Calculated properties

B3 AlP, +2.4% uniaxial strain parallel to [111]; HSE06 hybrid DFT; theoretical band gap 2.27 eV [measured: unstrained AlP (F-43m): band gap 2.45 eV (300 K, indirect absorption edge)]